Within AM05, Pb2SbNbO6 (Amm2, no. 38) is found to have a hole effective mass m_h* harmonically averaged over directions of 0.382 m_e.
Within DFT-r2SCAN, Sn3Al (P4/mmm, no. 123) (constrained to the In3Al lattice) is found to have an average DOS within approximately ±0.2 eV of the Fermi level of 0.538 states/eV per atom.
Within rVV10, OsIrTe4 (P2/m, no. 10) (remark: doubtful) is found to have a formation enthalpy of 0.01 eV/atom.
GeSi2N4 (P21/m) (-1% biaxial strain in the (001) plane) was studied in DFT (LDA), where its volume equals 10.7 Å3/atom.
B1 SiC was studied in SCAN, where its average DOS within approximately ±0.2 eV of the Fermi level equals 0.109 states/eV per atom and its energy relative to zinc blende equals 825.1 meV atom⁻¹.
In5Ga2PAs6 (R3m) (-1.5% biaxial strain in the (0001) plane) was studied in GFN1-xTB (tight binding), where its volume equals 25.6 Å3/atom.
Within DFT-PBEsol, TaNb2N3 (P-6m2, no. 187) (-1% axial strain in the [11-20] direction) is found to have a lattice constant c of 8.598 Å, a mass per unit volume of 10.68 g/cm³, an average distance from each atom to its closest neighbor of 2.207 Å, a shortest Ta nearest-neighbour distance of 2.206 Å, a distance from Ta to its farthest first-shell neighbor of 2.216 Å and a ⟨ε_⊥⟩ of 0.221 %.
Within DFT-PBEsol, ordered W0.6Mo0.4Si2 (C2/m, no. 12) (-0.5% axial strain in the [001] direction) is found to have an a of 8.453 Å, a b lattice parameter of 3.203 Å, a lattice constant c of 14.93 Å, a mass per unit volume of 8.524 g/cm³, an average distance from each atom to its closest neighbor of 2.588 Å and a shortest Si nearest-neighbour distance of 2.577 Å.
TaW2MoS8 (P3m1, no. 156) was studied in PET-OMat-S (machine-learned potential) (remark: doubtful: it includes the strain energy of another functional's geometry), where its formation enthalpy equals -0.86 eV/atom.
Within MACE-MPA-0 (machine-learned potential), ordered AlP0.75As0.25 (Cm, no. 8) is found to have a volume of 21.3 Å3/atom.
RuIr (P4/mmm) was studied in DFT-r2SCAN, where its volume equals 13.9 Å3/atom.
Within PET-OMat-S (machine-learned potential), Ga5BAsSb5 (Pmm2, no. 25) is found to have a softest optical mode frequency at q = 0 (negative if unstable) of 27.36 1/cm.
Experimentally, RbBr (Fm-3m) has a highest zone-centre phonon of 88 cm⁻¹ (film, far-infrared transmission). Within WC, rock-salt RbBr (remark: without LO-TO splitting) is found to have an ω_max(Γ) of 83 1/cm.
tetragonal PbTiO3 (+2% biaxial (001) strain at constant perpendicular cell length) was studied in PBE0, where its calculated band-gap energy equals 3.69 eV.
Within WC, BiTaSe4 (P-6m2, no. 187) ((0001) in-plane biaxial strain of +0.75%) is found to have an average DOS within approximately ±0.2 eV of the Fermi level of 0.763 states/eV per atom.
ZnSb2 (Pa-3, no. 205) was studied in WC, where its average DOS within approximately ±0.4 eV of the Fermi level equals 0.496 states/eV per atom.
In experiments on Ge2N2O (Cmc21), the volume is 13.68 Å³/atom (diffraction). Ge2N2O (Imm2) was studied in DFT (LDA), where its volume equals 13.6 Å3/atom.
TiBi2S6 (Fdd2, no. 43) (+1.5% biaxial (001) strain at constant perpendicular cell length) was studied in DFT (LDA) (remark: doubtful: it relaxed to a cell whose proportions differ from the given one's by over 8%), where its strain energy equals 1.449 meV atom⁻¹ and its mean in-plane normal stress in the tension-positive convention equals 0.529 GPa.
Within DFT-PBE, BaCaVO4 (I4mm, no. 107) (constrained to the SrCaVO4 lattice) is found to have a net magnetization of 0.12 μ_B/atom.
NiAs-type ScTe (P63/mmc) was studied in DFT (LDA), where its average DOS within approximately ±0.2 eV of the Fermi level equals 0.786 states/eV per atom and its ⟨v_F⟩ equals 3.365 10⁵ m/s.
Ba2MgB6O12 (R-3, no. 148) was studied in DFT-PBE, where its hole effective mass m_h* harmonically averaged over directions equals 3.106 m_e.
Within DFT-r2SCAN, a sheet of TiSSe (constrained to the ZrSSe lattice) is found to have an average distance from each atom to its closest neighbor of 2.480 Å, a vertical distance between the top and bottom atoms of 2.875 Å and an average Ti-site bond length (6 nearest neighbors) of 2.554 Å.
Within SevenNet-0+D3(BJ) (machine-learned potential), ordered Ge2.5Si0.5N4 (F-43m, no. 216) is found to have a bulk modulus of 260 GPa.
Within revPBE, IrCo2 (Immm, no. 71) is found to have a calculated band-gap energy of 0.00 eV.
Within PET-OMat-S (machine-learned potential), Hf5TaC4 (P3m1, no. 156) is found to have a softest optical mode frequency at q = 0 (negative if unstable) of -33.39 1/cm.
Within PET-OMAD-S (machine-learned potential), AuLiSe (P4/mmm, no. 123) (remark: without LO-TO splitting) is found to have an ω_max(Γ) of 319 1/cm.
BiAlPAs (Cc, no. 9) was studied in PET-OMat-S (machine-learned potential), where its formation enthalpy equals -0.12 eV/atom.
V2AlO4 (I41/amd, no. 141) was studied in DFT (LDA) (remark: doubtful), where its average DOS within approximately ±0.4 eV of the Fermi level equals 0.414 states/eV per atom.
Within DFT-PBEsol, LiBiHf2O6 (R3, no. 146) (constrained to the LiBiTi2O6 lattice) is found to have an average distance from each atom to its closest neighbor of 2.025 Å and a first-shell ⟨d⟩ at the Hf site of 2.015 Å.
Within GFN1-xTB (tight binding), wurtzite Si0.5Ge0.5 ((11-20) in-plane biaxial strain of +1.2%) is found to have a volume of 23.5 Å3/atom.
When unstrained NaNbO3 (Pbcm) is measured, the volume is 11.89 Å³/atom (diffraction). NaNbO3 (R3m, no. 160) ((0001) in-plane biaxial strain of +0.75%) was studied in PW91, where its volume equals 12.8 Å3/atom.
As measured, Zn3InGaO6 (amorphous) has an optical gap of 2.95 eV (298 K, nominal target composition, film Zn content differs, Tauc plot). Zn3InGaO6 (R3m, no. 160) was studied in PW91, where its calculated band-gap energy equals 0.98 eV.